- L12 MnNi₃, uniaxial [110] strain of +2%: DFT (PBEsol) net magnetic moment 1.15 μB/atom; vs lab value: unstrained MnNi3 (Cu3Au type, Pm-3m): saturation moment per atom = 1.1 μB (0 K, ordered state)
- Cu₂CoSiSe₂Te₂ (space group C2): r²SCAN+rVV10 (remark: not the ground state) net magnetic moment 0.37 μB/atom
- Heusler Co₂FeSi, -3.6% strain along the [001] axis, no transverse cell relaxation: LAK net magnetic moment 1.50 μB/atom; vs lab value: unstrained Co2FeSi (Fm-3m): saturation moment per atom = 1.468 μB
- TiV2Co6Sn3 (space group Immm): mBEEF net magnetic moment 0.67 μB/atom
- V₂AlZn₅ (space group C222): DFT (LDA) net magnetic moment 0.44 μB/atom
- Cd₄MnSeTe₄ (space group R3m): TASK (remark: not the ground state) net magnetic moment 0.50 μB/atom
- alpha-MnSe: TPSS (remark: not the ground state) net magnetic moment 2.39 μB/atom
- NaRuPb₂O₆ (space group R3): PBEsol+SOC net magnetic moment 0.12 μB/atom
- MnAlF₅ (space group Immm), (100) in-plane biaxial strain of +0.8%: hybrid DFT (HSE06) net magnetic moment 0.71 μB/atom
- L10 CoFe: DFT (r2SCAN) net magnetic moment 0.58 μB/atom; vs lab value: CoFe (Pm-3m): saturation moment per atom = 2.4 μB (nearly complete atomic order)
- Mn3Pb (space group P63/mmc): DFT (PBEsol) net magnetic moment 1.21 μB/atom
- cubic Ni₄N: WC net magnetic moment 0.27 μB/atom
- magnetite (Fe₃O₄): DFT (LDA) net magnetic moment 0.86 μB/atom; vs lab value: saturation moment per atom = 0.586 μB (approximate)
- NiSnO₃ (space group R3̄): B3LYP net magnetic moment 0.40 μB/atom
- Ti₃NbCu₂ (space group P4/mmm), fixed Ti₃NbPd₂ cell: BEEF-vdW net magnetic moment 0.23 μB/atom
- L12 Mn₃Pt, uniaxial [110] strain of -1.2%: hybrid DFT (HSE06) net magnetic moment 3.30 μB/atom
- L10 NiFe (space group P4/mmm), +1.5% uniaxial strain along [100]: hybrid DFT (HSE06) net magnetic moment 2.06 μB/atom; vs lab value: unstrained Fe0.5Ni0.5 (alloy, Fm-3m): saturation moment per atom = 1.56 μB (single crystal, 300 K, disordered, volume magnetization)
- Ti3Zn2Cd (space group Cmmm), on the lattice of Ti3Zn2Ga: SOGGA net magnetic moment 0.00 μB/atom
- NiZn3 (space group I4/mmm), on the lattice of NiAu3: DFT (r2SCAN) net magnetic moment 0.00 μB/atom
- Dy₂O₂Se (space group P3̄m1): DFT (PBEsol) net magnetic moment 2.00 μB/atom
- Na₂CoO₂ (space group R3̄m): PBEsol+SOC net magnetic moment 0.68 μB/atom
- Cs₂MoOF₅ (space group I4mm): BEEF-vdW net magnetic moment 0.11 μB/atom
- Er₂BiTe (space group R3̄m): MS-PBEl net magnetic moment 1.31 μB/atom
- Ba₂CoIr₃Cu₂ (space group Pm): DFT (r2SCAN) net magnetic moment 0.32 μB/atom